In9Al2GaTe3Se9 in No. 157 ((0001) plane strained biaxially by +2%) was studied in PBE+D3(BJ), where its volume equals 30.7 A^3/atom.
ordered Sn0.5Si0.5O2 in No. 216 was studied in AM05, where its volume equals 23.0 A^3/atom.
Fe3Ni3Se4 in No. 8 was studied in PET-OMat-S (machine-learned potential), where its volume equals 16.6 A^3/atom.
hcp Cu in No. 194 ((11-20) plane strained biaxially by -1.2%) was studied in DFT (PBE), where its volume equals 11.8 A^3/atom. Experiment gives unstrained Cu (Fm-3m) a volume of 11.81 Å³/atom (diffraction).
Fe2Co3Ni3 in No. 115 was studied in DFT (PBE), where its volume equals 11.1 A^3/atom.
Within MACE-MPA-0+D3(BJ) (machine-learned potential), Sr2PbZrO6 in No. 123 (under 1.5 GPa) is found to have a volume of 14.8 A^3/atom.
Within r2SCAN+rVV10, InAl3B2N6 in No. 8 is found to have a volume of 11.6 A^3/atom.
MgZnSSe in No. 160 was studied in DFT (PBEsol), where its volume equals 18.4 A^3/atom.
ordered Sn0.5Ge0.5 in No. 166 ((0001) plane strained biaxially by +2%) was studied in revTPSS, where its volume equals 30.0 A^3/atom.
Within MACE-MPA-0 (machine-learned potential), Zr3Ti4N7 in No. 160 (uniaxial strain ε = +3% along [0001]) is found to have a volume of 10.8 A^3/atom.
Within PET-OMat-S (machine-learned potential), CoGaSn in No. 107 is found to have a volume of 18.0 A^3/atom.
Within DFT (r2SCAN), Ta3NbN4O4 in No. 8 is found to have a volume of 13.5 A^3/atom.
Within DFT-LDA, InTe in No. 140 ((001) plane strained biaxially by +1%) is found to have a volume of 30.1 A^3/atom. When unstrained InTe (Fm-3m) is measured, the volume is 29.22 Å³/atom (diffraction).
Within EAM (force field), CoPd in No. 187 (uniaxial strain ε = -0.75% along [0001]) is found to have a volume of 13.1 A^3/atom.
InGa2P3 in No. 156 ((0001) plane strained biaxially by +1%) was studied in PET-OMAD-S (machine-learned potential), where its volume equals 22.2 A^3/atom.
Within r2SCAN+D3(BJ), SBr in No. 41 is found to have a volume of 29.1 A^3/atom. In the lab, it shows a volume of 30.02 Å³/atom (diffraction).